{"compound": "NiSi", "space_group": "Pmmn", "system": "Mg substituting for Ni, 1 in 16", "method": "r²SCAN", "ΔE_sub [eV]": 2.7}
{"compound": "K3NaFeCl6", "space_group": "R-3c", "method": "sX-LDA", "remark": "doubtful: the cell's symmetry or starting geometry may have kept it from a lower structure", "computed largest energy gap near the Fermi level [eV]": 3.722, "computed energy separation between the highest filled and lowest empty states [eV]": 3.722}
{"compound": "MgLaYAl", "space_group": "F-43m", "system": "Ba_La, substitution level 1/8", "method": "PBEsol", "average DOS within approximately ±0.4 eV of the Fermi level [states/eV per atom]": 0.720}
{"compound": "cubic Hf3N4", "space_group": "I-43d", "system": "Zn substituting for Hf, 16.7% Zn", "method": "HSE06", "computed largest energy gap near the Fermi level [eV]": 2.330, "computed energy separation between the highest filled and lowest empty states [eV]": 0.000, "lab value": "undoped Hf3N4 (cubic Th3P4 type, I-43d): band gap = 1.8 eV (nearly direct; spectroscopy combined with theory, soft X-ray spectroscopy)"}
{"compound": "K3ScV2O8", "space_group": "P-3m1", "system": "neutral O vacancy (2-fold site), 42-atom cell", "method": "r²SCAN", "average nearest-neighbor outward relaxation at the defect site [angstrom]": 0.083, "max. displacement of host atoms [angstrom]": 0.254}
{"compound": "C-type scandia", "system": "H_O, substitution level 1/24", "method": "r²SCAN", "remark": "doubtful: the cell isn't fully relaxed", "total magnetic moment per cell [Bohr magnetons]": 1, "largest atomic spin magnetic moment [Bohr magnetons]": 0.159}
{"compound": "Ga4Al4TeSe7", "space_group": "P3m1", "system": "Zn_Ga (site 2 of 4), substitution level 1/16", "method": "r2SCAN+D3(BJ)", "remark": "doubtful: the moment doesn't fit the electron count, so bands are partly filled on this k-mesh", "total magnetic moment per cell [Bohr magnetons]": 0.775, "largest atomic spin magnetic moment [Bohr magnetons]": 0.064}
{"compound": "Hg3AsS4Cl", "space_group": "P63mc", "system": "Br substituting for Cl, 1 in 4", "method": "DD-RSH-CAM", "computed largest energy gap near the Fermi level [eV]": 2.918, "computed energy separation between the highest filled and lowest empty states [eV]": 2.918, "lab value": "undoped Hg3AsS4Cl (P63mc): band gap = 2.41 eV (optical absorption)"}
{"compound": "Sr4TeS3", "space_group": "Pm-3m", "method": "PBEsol", "formation energy per atom [eV per atom]": -2.0}
{"compound": "Y2FeNiGe4", "space_group": "Amm2", "system": "(010) surface plane, 10.2 Å thick film", "method": "PBEsol", "remark": "doubtful", "net magnetization [μB per atom]": 0.1}
{"compound": "Sc8Sn3GeSe4", "space_group": "R-3m", "method": "PET-OMAD-S (machine-learned potential)", "θ_D from elastic constants [K]": 290.5}
{"compound": "YInSn", "space_group": "P3m1", "system": "(11-20) surface plane, 9.1 Å thick film", "method": "r²SCAN", "mean distance to the closest neighbouring atom [angstrom]": 3.059, "film thickness (nucleus to nucleus) [angstrom]": 7.855, "smallest interatomic separation [angstrom]": 2.891}
{"compound": "Cs8K2Cu2O4TeS", "space_group": "I4/mmm", "method": "MACE-MPA-0+D3(BJ) (machine-learned potential)", "volume [Å³ per atom]": 34}
{"compound": "TiRhCu4", "space_group": "F-43m", "system": "Sc_Ti, substitution level 1/4", "method": "r2SCAN+SOC", "ΔE_sub [eV]": -0.5}
{"compound": "Sn6SiO8", "space_group": "I-4m2", "system": "Te_Sn, substitution level 1/12", "method": "HSE06", "computed largest energy gap near the Fermi level [eV]": 1.401, "computed energy separation between the highest filled and lowest empty states [eV]": 1.401}
{"compound": "Mg2Zr4CN", "space_group": "P-3m1", "system": "N_C^0, 32-atom host supercell", "method": "PBEsol", "average DOS within approximately ±0.4 eV of the Fermi level [states/eV per atom]": 0.672}
{"compound": "YScInN3", "space_group": "P2/m", "system": "N_i^0, pure-element reservoirs, 24-atom supercell", "method": "PBEsol", "ΔE_f [eV]": 1.7}
{"compound": "AgCu6", "space_group": "R-3", "system": "neutral Cu-on-Ag antisite, 28-atom cell", "method": "r²SCAN", "average nearest-neighbor outward relaxation at the defect site [angstrom]": -0.058, "max. displacement of host atoms [angstrom]": 0.064}
{"compound": "TiMo2Ge6", "space_group": "C222", "system": "Si_Ge (next to 5 Ge, 2 Mo and 3 Ti), substitution level 1/24", "method": "r²SCAN", "average DOS within approximately ±0.4 eV of the Fermi level [states/eV per atom]": 0.364}
{"compound": "Nb2RhAl3", "space_group": "P63/mmc", "system": "Nb_Rh^0, 36-atom host supercell", "method": "WC", "average DOS within approximately ±0.4 eV of the Fermi level [states/eV per atom]": 0.637}
{"compound": "NbCo3", "system": "(0001) slab, thickness ~14 Å, Cu replacing the outermost Co atoms", "method": "PBEsol", "computed electronic band gap [eV]": 0.0}
{"compound": "antiperovskite Sr3SnO", "system": "As_Sn, 14.3% As doping", "method": "r²SCAN", "computed energy separation between the highest filled and lowest empty states [eV]": 0.000}
{"compound": "Sc4Pb3Ge5", "space_group": "Cm", "method": "optPBE-vdW", "average DOS within approximately ±0.4 eV of the Fermi level [states/eV per atom]": 0.538, "enthalpy of mixing ΔH_mix from the Cmcm end members ScGe2 and ScPb2 [meV per atom]": 96.24}
{"compound": "Ta2CN", "space_group": "P-3m1", "system": "V_Ta^0 (next to 3 C and 3 N), 32-atom host supercell", "method": "r²SCAN", "average DOS within approximately ±0.4 eV of the Fermi level [states/eV per atom]": 0.397}
{"compound": "Zr2Sn", "space_group": "Pnma", "system": "(001) surface plane, 13.7 Å thick film", "method": "PET-MAD-S 1.6 (machine-learned potential)", "surface formation energy [J/m2]": 1.8}
{"compound": "La4YSe5", "space_group": "I4/mmm", "system": "(110) surface plane, 6.0 Å thick film", "method": "vdW-DF2", "work function Φ [eV]": 3.1}
{"compound": "ZrTeS4", "space_group": "P2/m", "system": "2D sheet, N = 2 layers", "method": "HISS+SOC", "remark": "doubtful: the k-points may have missed a band edge, or a crossing of bands", "computed electronic band gap [eV]": 1.8}
{"compound": "CaPdBN", "space_group": "P4/nmm", "method": "r²SCAN", "a [angstrom]": 3.767, "c lattice constant [angstrom]": 7.593, "lab value": "a = 3.774, c = 7.609 Å (tetragonal)"}
{"compound": "MnFe2CoNi2", "space_group": "P4/mmm", "system": "(110) surface plane, 5.2 Å thick film", "method": "LDA", "average DOS within approximately ±0.2 eV of the Fermi level [states/eV per atom]": 1.163, "DOS spin polarization near E_F [%]": -34.97, "largest atomic spin magnetic moment [Bohr magnetons]": 3.983}
{"compound": "Mg5Si3", "space_group": "Fmmm", "system": "Ge_Si (5-fold site), substitution level 1/12", "method": "PBEsol", "average DOS within approximately ±0.4 eV of the Fermi level [states/eV per atom]": 0.351}
{"compound": "In2Ga3Al2N7", "space_group": "Cm", "system": "V_N^0 (next to 3 Ga and 1 In), pure-element reservoirs, 42-atom supercell", "method": "HSE06", "remark": "doubtful: it includes the strain energy of another functional's geometry", "ΔE_f [eV]": 3.4}
{"compound": "KNa2VO4", "space_group": "I-42m", "system": "(100) surface plane, 5.7 Å thick film", "method": "vdW-DF-cx", "ionisation energy [eV]": 5.4}